Simulation summary

LaWN₃ (Pmc2₁, no. 26) by PET-MAD-S 1.6 (machine-learned potential) -> atomic volume 13.0 Å^3/atom
Ba2BiSbO6 (R-3), +2% biaxial strain in the (0001) plane by r2SCAN -> E(ε) − E(0) 8.762 meV per atom, average in-plane stress (tensile positive) 4.405 GPa
BeZnGe₂Sb₄ (I-4, no. 82) by PBEsol -> formation energy per atom 0.05 eV atom⁻¹
Ga₂SSe₂ (Imm2, no. 44) by HSE06 -> formation energy per atom -0.72 eV atom⁻¹
TaNbAsP (Pc, no. 7), +0.5% biaxial strain in the (010) plane by r2SCAN -> E(ε) − E(0) 1.127 meV per atom, average in-plane stress (tensile positive) 2.115 GPa
Mg₂Zn₄Se₄STe (P1, no. 1) by r2SCAN -> cell length a 6.670 Å, b-axis lattice constant 7.089 Å, cell parameter along the c axis 7.104 Å, calculated density 4.478 g cm⁻³, ⟨d_NN⟩ 2.445 Å, average bond length from Mg to its 4 closest atoms 2.573 Å
cubic ZnTe, +1.2% uniaxial strain along [110] by HSE06 -> theoretical E_g^dir 2.174 eV [measured: unstrained ZnTe (F-43m): band gap 2.3 eV (300 K)]
ZrAuIn (F-43m, no. 216) by PBEsol on HSE06 bands + SOC -> directionally averaged electron mobility at 300 K 493.1 cm2/V·s, average in-plane electron mobility at 300 K (strain plane) 493.1 cm2/V·s, 300 K electron mobility, perpendicular to the plane of strain 493.1 cm2/V·s, direction-averaged hole drift mobility at 300 K 69.13 cm2/V·s, mean μ_p within the strained plane at T = 300 K 69.13 cm2/V·s, μ_h (300 K, perpendicular to the strained plane) 69.13 cm2/V·s
rocksalt ScS (Fm-3m, no. 225), -2.25% uniaxial strain along [001] by r2SCAN -> atomic volume 17.3 Å^3/atom [measured: unstrained ScS (Fm-3m): volume 17.23 Å³/atom (diffraction)]
LiCuS (P-6m2) by PET-OMat-S (machine-learned potential) -> elastic stiffness c44 0.79 GPa, ν_H 0.431
InZn₂ (R-3m, no. 166) by HSE12s (remark: doubtful: the cell is unstable against strain in DFT) -> elastic stiffness c11 35.25 GPa, elastic stiffness c12 56.29 GPa, elastic stiffness c13 37.57 GPa, elastic stiffness c33 72.04 GPa, elastic stiffness c44 18.38 GPa
rocksalt BP by vdW-DF3-opt2 -> formation energy per atom 0.60 eV atom⁻¹ [measured: BP (cubic, F-43m): formation enthalpy -29 kcal/mol (295 K, from violet phosphorus)]
W₅Mo₃ (Pm, no. 6) by PBEsol -> density of states within about 0.2 eV of the Fermi energy 0.468 states/eV per atom, Hill shear modulus 128.6 GPa, polycrystalline Young's modulus (Hill) 337.7 GPa, ν_H 0.313, polycrystalline longitudinal elastic wave velocity v_l 5.461 km s⁻¹, transverse elastic wave velocity in the polycrystal 2.849 km s⁻¹
LaHg₃Al (I4mm, no. 107), -1% biaxial strain in the (001) plane by v2-sregTM -> density of states within about 0.2 eV of the Fermi energy 0.421 states/eV per atom
HfSeH₂ (R-3m, no. 166) by rev-vdW-DF2 -> lowest optical-branch frequency at the BZ center (negative for an imaginary mode) 44.18 cm⁻¹
Ba₃TiSn₂O₉ (P-3m1, no. 164) by HSE06+BSE -> binding energy E_bind of the lowest momentum-direct exciton 0.605 eV, n(589 nm) with excitonic effects 2.261